| Crystal | Symmetry | Case | observed | Functional | Theoretical band gap [eV] |
|---|---|---|---|---|---|
| Rh8Cu | #139 | (110) slab, 16.9-Å-thick slab | - | HSE | 0.00 |
| Pd4Au3Sn | #139 | - | - | GGA-PBEsol | 0.00 |
| WMo2Cr | #99 | (110) slab, 4.3-Å-thick slab | - | HSE | 0.00 |
| Pb4SnSeTe4 | #107 | (110) slab, 9.5-Å-thick slab | - | HSE | 1.02 |
| PbHfO3 | P21/m | (010) surface, 5.1 Å film | bulk PbHfO3 (perovskite, Pbam): band gap 3.4 eV (optical measurement) | LAK | 3.58 |
| Ag2CdSiS4 | #121 | (100) slab, 11.0-Å-thick slab | bulk Ag2CdSiS4 (Pmn21): band gap 2.56 eV (powder, diffuse reflectance) | HSE12 | 2.34 |
| Sc6CN2 | #12 | (100) slab, 13.7-Å-thick slab | - | HSEsol | 0.00 |
| SmScO3 | Pnma | (100) surface, 5.7 Å film | SmScO3 (Pnma): optical gap 5.55 eV (from extrapolating the direct absorption edge, at an unstated temperature, by spectroscopic ellipsometry, on a film) | HISS | 5.04 |
| Cd2Zn3Se5 | #119 | (100) slab, 4.1-Å-thick slab | - | r²SCAN | 2.38 |
| Nb2NiGe2 | C2/m | - | - | r²SCAN | 0.00 |
| Ag2GaS3 | #9 | (010) slab, 12.0-Å-thick slab | - | LDA | 0.00 |
| Al10As8BiP | #81 | - | - | PBEsol0 | 2.46 |